First-principles data

| Compound | Symmetry | System | Method | Remark | Highest optical phonon frequency at Γ [cm⁻¹] | experimental value |
|---|---|---|---|---|---|---|
| cesium silicofluoride | Fm-3m, No. 225 | at a pressure of 5 GPa | r²SCAN | without LO-TO splitting | 740 | Cs2SiF6 (Fm-3m) at ambient pressure: highest zone-centre phonon = 723 cm⁻¹ (powder, infrared absorption in Nujol mull) |
| t-elemental selenium | - | -3.6% equibiaxial strain in (0001) | LDA | without LO-TO splitting | 190 | unstrained Se (trigonal, P3121): highest zone-centre phonon = 237 cm⁻¹ (A1 Raman) |
| SrCaTiFeO6 | F-43m, No. 216 | - | PET-OMat-S (machine-learned potential) | without LO-TO splitting | 787 | - |
| Ge3Si3N8 | R3, No. 146 | - | SevenNet-l3i5 (machine-learned potential) | without LO-TO splitting | 891 | - |
| cubic LaAlO3 | Pm-3m | - | PET-MAD-S 1.6 (machine-learned potential) | without LO-TO splitting | 653 | - |
| Pb2SiC2 | R3m, No. 160 | - | PET-MAD-S 1.6 (machine-learned potential) | doubtful: it relaxed to a cell whose proportions differ from the given one's by over 8%; without LO-TO splitting | 1230 | - |
| Al5P4As | Imm2, No. 44 | - | GFN1-xTB (tight binding) | without LO-TO splitting | 410 | - |
| Zr2CN | P4/mmm | -1.5% biaxial strain in the (100) plane | PBEsol | without LO-TO splitting | 559 | - |
| wurtzite carborundum | - | +0.75% equibiaxial strain in (0001) | CHGNet 0.3.0 (machine-learned potential) | without LO-TO splitting | 697 | unstrained SiC (3-layer polytype, F-43m): highest zone-centre phonon = 795 cm⁻¹ (Raman) |
| GaAlO3 | - | sheet | PET-OMat-S (machine-learned potential) | without LO-TO splitting | 784 | - |
| GaAs | - | sheet | GFN1-xTB (tight binding) | without LO-TO splitting | 283 | - |
| rhombohedral yttrium oxide fluoride | - | - | PET-OMat-S (machine-learned potential) | without LO-TO splitting | 471 | - |
| Pb3Sn2TiO9 | Pm, No. 6 | - | MACE-MPA-0+D3(BJ) (machine-learned potential) | without LO-TO splitting | 715 | - |
| alpha-gallium sesquioxide | - | +2% biaxial strain parallel to (0001), zero out-of-plane strain | PET-OMat-S (machine-learned potential) | without LO-TO splitting | 603 | Ga2O3 (corundum, R-3c): highest zone-centre phonon = 686.7 cm⁻¹ (film, Raman scattering) |
| GeHfO4 | Cmmm, No. 65 | - | SevenNet-0 (machine-learned potential) | without LO-TO splitting | 767 | - |
| K2PbTiO4 | I-4m2, No. 119 | - | MACE-MPA-0 (machine-learned potential) | without LO-TO splitting | 616 | - |
| Ni4Cu3Al7 | P3m1 | - | MACE-MPA-0 (machine-learned potential) | without LO-TO splitting | 334 | - |
| YLuGa2O6 | I-42m, No. 121 | - | MACE-MPA-0+D3(BJ) (machine-learned potential) | without LO-TO splitting | 763 | - |
| cadmium dichloride | R-3m, No. 166 | -1% equibiaxial strain in (0001) | r2SCAN+D3(BJ)-ATM | without LO-TO splitting | 233 | - |
| LaSi2TaO8 | I-4m2 | at 7.5 GPa | PBEsol | without LO-TO splitting | 1073 | - |
| Ga2CS | P3m1, No. 156 | +3.6% equibiaxial strain in (10-10) | PET-MAD-S 1.6 (machine-learned potential) | without LO-TO splitting | 613 | - |
| fluorite-type CoSi2 | Fm-3m | -1.6% biaxial strain in the (001) plane | PET-MAD-S 1.6 (machine-learned potential) | without LO-TO splitting | 337 | - |
| YSc2In2N5 | R3m, No. 160 | - | PET-OMat-S (machine-learned potential) | without LO-TO splitting | 595 | - |
| HgBr2 | P42/nmc | - | LDA | without LO-TO splitting | 169 | - |